DFT results

RbCdInSe3 [C2/c]
functional: r2SCAN+rVV10
V/N: 31 Å³ per atom

InH3 [R-3c]
functional: r2SCAN
V/N: 12 Å³ per atom

Ba5Co2N4 [P4/ncc]
functional: r2SCAN
V/N: 25 Å³ per atom

IrB [F-43m]
functional: HSE06+D3
V/N: 12 Å³ per atom

Mg3Mn5O4(BO3)4 [P1]
functional: r2SCAN+U
V/N: 10 Å³ per atom

MgHfTiZnAl4 [Pmm2]
functional: r2SCAN
V/N: 16 Å³ per atom

Hf3Ni3Sb4 [I-43d]
functional: r2SCAN
V/N: 18 Å³ per atom

NbMo2Ga [Fm-3m]
functional: r2SCAN
V/N: 16 Å³ per atom

La4In3 [I4/mmm]
functional: r2SCAN
V/N: 32 Å³ per atom

Rb2PrSbSe4 [P21/m]
functional: r2SCAN+rVV10
V/N: 32 Å³ per atom

InAsSe3 [C2/m]
functional: r2SCAN+rVV10
V/N: 25 Å³ per atom

Ca5SnBr4 [I4/m]
functional: r2SCAN
V/N: 29 Å³ per atom

Ag5Mn4Ga5CrTe15 [Cm]
functional: HSE06
V/N: 31 Å³ per atom

Au2TlSb [Pmc21]
functional: r2SCAN
V/N: 27 Å³ per atom

YPt2CdBi2 [I-42d]
functional: r2SCAN+rVV10
V/N: 24 Å³ per atom

MgWOF5 [P4]
functional: r2SCAN+U
V/N: 14 Å³ per atom

Cd2SiO4 [Fddd]
functional: r2SCAN
V/N: 13 Å³ per atom

corundum-type Ti2O3 [R-3c]
functional: r2SCAN
V/N: 10 Å³ per atom
experiment: volume = 10.44 Å³/atom (diffraction)

SrMg2Si2O7 [C2/c]
functional: r2SCAN
V/N: 13 Å³ per atom

Sn17Ge6 [I-43m]
functional: r2SCAN
V/N: 35 Å³ per atom

BeAu2SiSe4 [I-4]
functional: r2SCAN
V/N: 22 Å³ per atom

KAsS2 [C2/c]
functional: r2SCAN+rVV10
V/N: 28 Å³ per atom

Cu21OTe16 [P1]
functional: r2SCAN
V/N: 21 Å³ per atom

beta-CrPO4 [Cmcm]
functional: r2SCAN+U
V/N: 10 Å³ per atom
experiment: CrPO4 (Imma): volume = 11.74 Å³/atom (diffraction)